DFT results

| formula | space group | experiment | theory | V/N [Å³/atom] |
|---|---|---|---|---|
| K$_2$Na$_2$NpS$_4$ | #12 | - | r2SCAN+rVV10 | 28.5 |
| Ca$_3$Ge$_2$Si$_2$ | #71 | - | r2SCAN | 22.9 |
| Ba2SrIr | Immm | - | r2SCAN+rVV10 | 45.2 |
| La$_3$Rh$_3$Bi$_4$ | #220 | - | r2SCAN+rVV10 | 25.6 |
| NaAgSbBr$_6$ | #149 | - | r2SCAN+rVV10 | 30.2 |
| Sc$_6$C$_2$Se$_3$S | #12 | - | r2SCAN | 17.2 |
| TaVMo6 | P4/mmm | - | r2SCAN | 15.6 |
| Ba$_3$Pd$_2$Sn$_4$ | #12 | - | r2SCAN | 32.4 |
| V$_5$RhPd$_4$ | #123 | - | r2SCAN | 14.1 |
| Hf$_3$Rh$_2$Ir | #164 | - | r2SCAN | 17.3 |
| Zr2Co2Ge2C | C2/m | - | r2SCAN | 14.3 |
| Sr4PS2Cl | I4/mmm | - | r2SCAN+rVV10 | 28.0 |
| Nb12PtIn3 | Pmmm | - | r2SCAN | 18.3 |
| Ba$_4$Ni$_3$C$_5$ | #12 | - | r2SCAN | 20.1 |
| Pd$_8$ZnSb$_2$ | #71 | - | r2SCAN | 16.3 |
| CoGaAl | #62 | - | r2SCAN | 14.7 |
| AsBrK₄ | I4₁/amd | - | r2SCAN+rVV10 | 39.8 |
| NbFe$_2$Pt | #123 | - | r2SCAN | 13.9 |
| YTaCo$_2$Sb$_2$ | #31 | - | r2SCAN | 19.0 |
| Ho3Pd4Ge4 | Immm | volume 17.97 Å³/atom (diffraction) | r2SCAN | 18.4 |
| Y$_2$CuGe$_2$O$_8$ | #8 | - | r2SCAN | 11.9 |
| KCrSnTe3 | P21/m | - | r2SCAN+rVV10 | 32.3 |
| La$_2$FeGe$_2$ | #12 | - | r2SCAN | 23.9 |
| Ba$_2$PtBi$_3$ | #69 | - | r2SCAN+rVV10 | 35.4 |